Simulation summary

Q: What does r2SCAN meta-GGA give for alpha-cristobalite silicon dioxide in P4₁2₁2, #92?
A: The minimum optical phonon frequency ω_min at the Γ point (imaginary modes negative) is 50.97 cm⁻¹, the one-third of the trace of the high-frequency dielectric tensor is 2.200, the directionally averaged long-wavelength refractive index is 1.483 and the birefringence n_∥ − n_⊥ relative to the optic axis is -0.004.
When it is measured, the electronic permittivity is 2.2 (along c), the refractive index is 1.484 (α-cristobalite, at 589.2 nm) and the size of the birefringence is 0.003 (β-cristobalite (low), at 589 nm).

Task: estimate the PBE+D3(BJ) result for demicheleite-(Cl) (BiSCl) in Pnma.
Answer: minimum optical phonon frequency ω_min at the Γ point (imaginary modes negative) 27.40 cm⁻¹, one-third of the trace of the high-frequency dielectric tensor 7.604 and directionally averaged long-wavelength refractive index 2.758

Q: What does MACE-MPA-0+D3(BJ) (machine-learned potential) give for tetragonal Hf₃TiSe₈ in P4̄m2, #115?
A: The minimum optical phonon frequency ω_min at the Γ point (imaginary modes negative) is -39.44 cm⁻¹.

Q: What does PBE+D3(BJ) give for MoSeTe in R3m?
A: The minimum optical phonon frequency ω_min at the Γ point (imaginary modes negative) is 138.7 cm⁻¹.

Q: What does SevenNet-0 (machine-learned potential) give for tetragonal PbNaO₂ in P4/mmm, #123?
A: The minimum optical phonon frequency ω_min at the Γ point (imaginary modes negative) is -100.7 cm⁻¹.

Q: What does r2SCAN meta-GGA give for BaCd2Sb2 in P-3m1 (on the lattice of BaCd2As2)?
A: The minimum optical phonon frequency ω_min at the Γ point (imaginary modes negative) is 50.30 cm⁻¹.

Task: estimate the MACE-MPA-0 (machine-learned potential) result for rhombohedral AgInAsCl in R3m, #160.
Answer: minimum optical phonon frequency ω_min at the Γ point (imaginary modes negative) 21.48 cm⁻¹

Q: What does PET-OMat-S+D3(BJ) (machine-learned potential) give for monoclinic Zn₂SeTe in Pm, #6?
A: The minimum optical phonon frequency ω_min at the Γ point (imaginary modes negative) is 36.38 cm⁻¹.